Within r2SCAN+U+rVV10, CuGeSiO5 in Pnnm is found to have a maximum on-site magnetic moment of 0.74 μ_B, a saturation magnetization of 0.00 T and an energy change from FM to the most stable non-FM ordering of -14 meV per magnetic atom.
Within r2SCAN+rVV10, CrGe3Te5 in P3m1 (remark: the magnetic order is undecided) is found to have a maximum on-site magnetic moment of 3.19 μ_B, a saturation magnetization of 0.00 T, a magnitude of the spin polarisation P at the Fermi energy of 0.00 % and an energy change from FM to the most stable non-FM ordering of -1 meV per magnetic atom.
Within DFT-r2SCAN, the Ti-V-Ru compound Ti3V2Ru2 in R-3m is found to have a maximum on-site magnetic moment of 0.65 μ_B, a saturation magnetization of 0.00 T, a magnitude of the spin polarisation P at the Fermi energy of 0.00 % and an energy change from FM to the most stable non-FM ordering of -14 meV per magnetic atom.
WFe42Ge13As2 in I4mm was studied in DFT-r2SCAN (remark: the magnetic order is undecided), where its maximum on-site magnetic moment equals 2.81 μ_B, its saturation magnetization equals 1.75 T, its magnitude of the spin polarisation P at the Fermi energy equals 4 % and its energy change from FM to the most stable non-FM ordering equals 0.0 meV per magnetic atom.
Within r2SCAN+rVV10, the niobium molybdenum oxide NbMo2O6 in P4_2/mnm is found to have a maximum on-site magnetic moment of 0.92 μ_B, a saturation magnetization of 0.00 T, a magnitude of the spin polarisation P at the Fermi energy of 0.00 % and an energy change from FM to the most stable non-FM ordering of -78 meV per magnetic atom.
the actinium copper tungsten oxide Ac4Cu3WO12 in R-3c was studied in r2SCAN+U, where its maximum on-site magnetic moment equals 0.63 μ_B, its saturation magnetization equals 0.00 T and its energy change from FM to the most stable non-FM ordering equals -126 meV per magnetic atom.
Within DFT-r2SCAN, the thallium ruthenium oxide Tl4Ru4O13 in F-43m is found to have a maximum on-site magnetic moment of 0.97 μ_B, a saturation magnetization of 0.00 T, a magnitude of the spin polarisation P at the Fermi energy of 0.00 % and an energy change from FM to the most stable non-FM ordering of -11 meV per magnetic atom.
Within DFT-r2SCAN, Cr2Ti2N5 in C2/m is found to have a maximum on-site magnetic moment of 2.00 μ_B, a saturation magnetization of 0.00 T and an energy change from FM to the most stable non-FM ordering of -90 meV per magnetic atom.
In experiments on Fe3Sn2 (R-3m), the ordered moment is 2.1 μB (single crystal, for Fe, 5 K, saturation magnetization per Fe) and the net moment is 1.18 μB/atom (roughly, at 5 K). kagome Fe3Sn2 in R-3m was studied in DFT-r2SCAN, where its maximum on-site magnetic moment equals 2.62 μ_B, its saturation magnetization equals 1.04 T, its magnitude of the spin polarisation P at the Fermi energy equals 26 % and its energy change from FM to the most stable non-FM ordering equals 9 meV per magnetic atom.
Within DFT-r2SCAN, CsHf3Ru3Ir8Sb2 in P4/mmm (remark: the magnetic order is undecided) is found to have a maximum on-site magnetic moment of 0.27 μ_B, a saturation magnetization of 0.00 T, a magnitude of the spin polarisation P at the Fermi energy of 0.00 % and an energy change from FM to the most stable non-FM ordering of -2 meV per magnetic atom.
Within DFT-r2SCAN, the Co-Ni-Ga compound CoNiGa2 in Fm-3m is found to have a maximum on-site magnetic moment of 1.20 μ_B, a saturation magnetization of 0.34 T, a magnitude of the spin polarisation P at the Fermi energy of 21 % and an energy change from FM to the most stable non-FM ordering of 38 meV per magnetic atom.
the yttrium iron titanium oxide Y2FeTiO6 in P2_1/c was studied in DFT-r2SCAN, where its maximum on-site magnetic moment equals 3.37 μ_B, its saturation magnetization equals 0.00 T and its energy change from FM to the most stable non-FM ordering equals -7 meV per magnetic atom.
the chromium niobium oxide Cr2NbO6 in P4_2/mnm was studied in DFT-r2SCAN, where its maximum on-site magnetic moment equals 2.09 μ_B, its saturation magnetization equals 0.63 T, its magnitude of the spin polarisation P at the Fermi energy equals 100 % and its energy change from FM to the most stable non-FM ordering equals 32 meV per magnetic atom.
the Fe-Co compound Fe13Co3 in P4/mmm was studied in DFT-r2SCAN, where its maximum on-site magnetic moment equals 2.84 μ_B, its saturation magnetization equals 2.52 T, its magnitude of the spin polarisation P at the Fermi energy equals 47 % and its energy change from FM to the most stable non-FM ordering equals 195 meV per magnetic atom.
the strontium ruthenium oxide Sr2Ru2O9 in P-1 was studied in DFT-r2SCAN (remark: the magnetic order is undecided), where its maximum on-site magnetic moment equals 0.80 μ_B, its saturation magnetization equals 0.03 T, its magnitude of the spin polarisation P at the Fermi energy equals 5 % and its energy change from FM to the most stable non-FM ordering equals -10 meV per magnetic atom.
Within BEEF-vdW, Sr2Bi2O7 in Fd-3m (remark: the magnetic order is undecided) is found to have a maximum on-site magnetic moment of 0.32 μ_B, a saturation magnetization of 0.02 T, a magnitude of the spin polarisation P at the Fermi energy of 85 % and an energy change from FM to the most stable non-FM ordering of -1 meV per magnetic atom.
Within DFT-r2SCAN, the cerium copper zirconium oxide Ce16Cu2Zr3O40 in I4/m is found to have a maximum on-site magnetic moment of 0.57 μ_B, a saturation magnetization of 0.00 T and an energy change from FM to the most stable non-FM ordering of -1 meV per magnetic atom.
Within DFT-r2SCAN, Mn5B2As in I4/mcm is found to have a maximum on-site magnetic moment of 2.60 μ_B, a saturation magnetization of 1.52 T, a magnitude of the spin polarisation P at the Fermi energy of 30 % and an energy change from FM to the most stable non-FM ordering of 15.4 meV per magnetic atom.
MoSn15Ge8Si7Sb in P1 was studied in DFT-r2SCAN, where its maximum on-site magnetic moment equals 2.04 μ_B, its saturation magnetization equals 0.00 T, its magnitude of the spin polarisation P at the Fermi energy equals 0.00 % and its energy change from FM to the most stable non-FM ordering equals -9.6 meV per magnetic atom.
Within DFT-r2SCAN, the lanthanum ytterbium nickel nitride LaYbNiN in Cmcm (remark: the magnetic order is undecided) is found to have a maximum on-site magnetic moment of 0.32 μ_B, a saturation magnetization of 0.00 T, a magnitude of the spin polarisation P at the Fermi energy of 0.00 % and an energy change from FM to the most stable non-FM ordering of -2 meV per magnetic atom.
Within DFT-r2SCAN, TlNi2S2 in I4/mmm is found to have a maximum on-site magnetic moment of 0.57 μ_B, a saturation magnetization of 0.00 T, a magnitude of the spin polarisation P at the Fermi energy of 0.00 % and an energy change from FM to the most stable non-FM ordering of -9 meV per magnetic atom.
Within DFT-r2SCAN, the Sr-La-Ni-Sn compound SrLaNiSn in Pnma (remark: the magnetic order is undecided) is found to have a maximum on-site magnetic moment of 0.04 μ_B, a saturation magnetization of 0.04 T and a magnitude of the spin polarisation P at the Fermi energy of 6 %.
the samarium cobalt phosphide SmCo2P2 in P4/nmm was studied in DFT-r2SCAN (remark: 4f moments left out; the magnetic order is undecided), where its maximum on-site magnetic moment equals 0.81 μ_B, its saturation magnetization equals 0.12 T, its magnitude of the spin polarisation P at the Fermi energy equals 4 % and its energy change from FM to the most stable non-FM ordering equals 2 meV per magnetic atom.
the yttrium copper oxide YCu31O48 in R3 was studied in r2SCAN+U, where its maximum on-site magnetic moment equals 0.90 μ_B and its saturation magnetization equals 0.03 T.